Simulation summary

## zinc-blende AlP [F-43m], (110) surface, 7.7 Å film
r2SCAN+D3(BJ) results
VBM depth below vacuum: 6.06 eV

## InGaAlP3 [Cm], (010) facet, film thickness 6.0 Å
GGA-PBE results
VBM depth below vacuum: 5.47 eV

## Ba2SeSO6 [Pm]
GGA-PBEsol results
average distance from S to its 3 nearest neighbors: 1.543 angstrom
average distance from Se to its 3 nearest neighbors: 1.719 angstrom

## Ti3TeS2Se3, two-dimensional structure
DFT-LDA results
remark: doubtful: the cell and its end members may not have kept one structure
mixing energy relative to isostructural TiSSe and TiTeSe sheets: 14.11 meV atom⁻¹

## NaBiF4 [R-3m]
GGA-PBE results
remark: without LO-TO splitting
top zone-centre optical mode: 414 cm^-1

## Mo2S3Se, P at the S position (site 2 of 3) in a sheet, 8.33% P doping
GGA-PBEsol results
remark: doubtful: the moment doesn't fit the electron count, so bands are partly filled on this k-mesh
net magnetic moment of the simulation cell (spin only): 0.595 μB
largest atomic spin magnetic moment: 0.071 μB

## NiAs-type NiS
vdW-DF-C09 results
remark: doubtful
average Fermi velocity: 3.433 10⁵ m/s

## LiAl5O8 [Pmna], neutral Al vacancy defect (site 3 of 3), supercell size: 28 atoms
GGA-PBEsol results
net magnetic moment of the simulation cell (spin only): 3 μB
largest atomic spin magnetic moment: 0.414 μB

## SiC [Pmma], (100) facet, film thickness 9.0 Å
r²SCAN results
CBM depth below vacuum: 4.09 eV
measured: SiC (4H, P63mc): electron affinity 3.6 eV (300 K)

## Nb2CAl MAX phase
r2SCAN+SOC results
electronic density of states near the Fermi level (within about 0.4 eV): 0.338 states/eV per atom

## Hg2Zn3S2Te3 [Cm]
WC results
theoretical VBM–CBM gap: 0.00 eV

## HfN [P63/mmc], (10-10) surface, 10.9 Å film
GGA-PBE results
work function Φ: 3.79 eV
measured: HfN (Fm-3m): work function 3.7 eV

## GaAlNP [Pmm2], Zn at the Ga position, 1 out of 8
DFT-LDA results
electronic density of states near the Fermi level (within about 0.4 eV): 0.123 states/eV per atom

## Fe2CoNi [P4/mmm], (110) facet, film thickness 8.1 Å
DFT-LDA results
remark: doubtful: it includes the strain energy of another functional's geometry
γ_surf: 2.45 J/m²

## PbFCl-type ZrOS, neutral S vacancy defect, supercell size: 48 atoms, reference: pure elements
GGA-PBE results
formation energy E_f: 2.76 eV

## Sn2S2SeTe [P3m1]
PBE+D3(BJ) results
length of lattice vector a: 3.796 angstrom
cell parameter along the c axis: 24.15 angstrom

## GaS [R3m], two-dimensional structure, 4-layer stack
MS2 results
theoretical VBM–CBM gap: 1.93 eV
measured: GaS (3-layer polytype, R3m): band gap 2.53 eV (nanostructure, optical)

## CsKAgGaF6 [F-43m]
HSE06@PBE results
theoretical widest gap in the density of states around EF: 4.376 eV
theoretical energy separation between the highest filled and lowest empty states: 4.376 eV

## GeSnO4 [P2_1/c], (001) facet, film thickness 5.1 Å
PBE+D3 results
VBM depth below vacuum: 7.38 eV

## NaSbSSe [R3m], (11-20) surface, 8.1 Å film
GGA-PBE results
VBM depth below vacuum: 4.50 eV

## PtCu3 [C2/m]
PET-MAD-S 1.6 (machine-learned potential) results
cell volume per atom: 12.6 Å³ per atom

## Si2CGe [P3m1], Bi substituting for Ge, 1 in 9
r²SCAN results
remark: doubtful: it includes the strain energy of another functional's geometry
energy of substitution: 3.08 eV

## CaSrF4 [R-3m], (11-20) facet, film thickness 4.0 Å
PET-OMAD-S (machine-learned potential) results
γ_surf: 0.50 J/m²

## In3GaSe3S [P3m1], C at the Ga position, 1 out of 4
DFT-LDA results
remark: doubtful: the moment doesn't fit the electron count, so bands are partly filled on this k-mesh
net magnetic moment of the simulation cell (spin only): 0.511 μB
largest atomic spin magnetic moment: 0.025 μB